formula	space group	expt.	method	result
cesium silver bismuth chloride double perovskite	Fm-3m, #225	a = 10.777 Å (double perovskite)	B3LYP	lattice parameter a 11.095 Å
orthorhombic ZrGeTe4	Cmc21, #36	a = 3.986, b = 15.95, c = 11.021 Å (orthorhombic layered, single crystal XRD, on the paper's own axes)	DFT-LDA	lattice parameter a 3.930 Å; b 15.649 Å; c 10.815 Å
A15 Mo3Al	-	a = 4.95 Å (A15)	revTPSS	lattice parameter a 4.931 Å
rhombohedral tetracesium lead hexabromide	-	a = 13.73, c = 17.32 Å (trigonal, hexagonal setting, powder X-ray diffraction)	optB88-vdW	lattice parameter a 13.634 Å; c 17.271 Å
monoclinic molybdenum pentafluoride	C2/m, #12	a = 9.472, b = 14.12, c = 5.086 Å (single crystal, 100 K, single-crystal XRD, on the paper's own axes)	r²SCAN+rVV10	lattice parameter a 9.353 Å; b 14.065 Å; c 4.920 Å; crystallographic angle β 98.83 °
cubic iron chromite	Fd-3m, #227	a = 8.392 Å (powder XRD)	BEEF-vdW	lattice parameter a 8.450 Å
B20 iron germanide	P213, #198	a = 4.7 Å (cubic B20)	vdW-DF-cx	lattice parameter a 4.605 Å
monoclinic lanthanum oxysulfate	C2/c, #15	a = 14.349, b = 4.285, c = 8.386 Å (powder, neutron and X-ray diffraction, on the paper's own axes)	r²SCAN+D3	lattice parameter a 14.362 Å; b 4.273 Å; c 8.356 Å; crystallographic angle β 107.02 °
Heusler Cu2MnIn	-	a = 6.206 Å (L21, 298 K)	r²SCAN0	lattice parameter a 6.251 Å
beta-Bi2Mo2O9	-	-	rev-vdW-DF2	lattice parameter a 11.897 Å; b 10.853 Å; c 16.863 Å; crystallographic angle β 134.63 °
monoclinic CuCd(SeO3)2	P21/c, #14	-	PBE0	lattice parameter a 7.452 Å; b 10.885 Å; c 7.348 Å; crystallographic angle β 94.94 °
C14 TiCr2	-	a = 4.932, c = 7.961 Å (γ2, hexagonal high-temperature form, X-ray diffraction)	r²SCAN+D3	lattice parameter a 4.833 Å; c 7.744 Å
orthorhombic lithium thiogallate	Pna21, #33	a = 6.519, b = 7.872, c = 6.238 Å (diffraction, on the paper's own axes)	DFT-LDA	lattice parameter a 6.428 Å; b 7.714 Å; c 6.136 Å
alpha-indium(I) chloride	-	a = 12.37 Å (cubic)	BEEF-vdW	lattice parameter a 12.936 Å
orthorhombic PrPt	Pnma, #62	-	r²SCANh	lattice parameter a 7.393 Å; b 4.644 Å; c 5.731 Å
orthorhombic LiMgVO4	Cmcm, #63	a = 5.628, b = 8.612, c = 6.238 Å (293 K, diffraction, on the paper's own axes)	PBE0	lattice parameter a 5.628 Å; b 8.566 Å; c 6.213 Å
Ni2P	P-62m	a = 5.85, c = 3.37 Å (Fe2P type)	DFT (PBE)	lattice parameter a 5.878 Å; c 3.375 Å
B27 titanium monosilicide	-	a = 6.55, b = 3.64, c = 4.99 Å (published cell of synthetic TiSi, on the paper's own axes)	vdW-DF3-opt2	lattice parameter a 6.502 Å; b 3.632 Å; c 4.984 Å
defect chalcopyrite mercury thiogallate	-	a = 5.507, c = 10.23 Å (tetragonal)	BEEF-vdW	lattice parameter a 5.688 Å; c 10.433 Å
YAu3	Pmmn	-	revTPSS	lattice parameter a 4.965 Å; b 6.068 Å; c 5.108 Å
LaPd2As2	I4/mmm	-	HSE06 hybrid DFT	lattice parameter a 4.352 Å; c 10.249 Å
hexagonal Hf5Sn3	P63/mcm, #193	a = 8.391, c = 5.823 Å (diffraction)	revPBE	lattice parameter a 8.494 Å; c 5.765 Å
Zr5Ge3	P63/mcm	a = 7.99, c = 5.59 Å (D8_8)	HSE06 hybrid DFT	lattice parameter a 8.042 Å; c 5.630 Å
bütschliite K2Ca(CO3)2	-	a = 5.387, c = 18.16 Å (diffraction)	r²SCAN0	lattice parameter a 5.352 Å; c 18.009 Å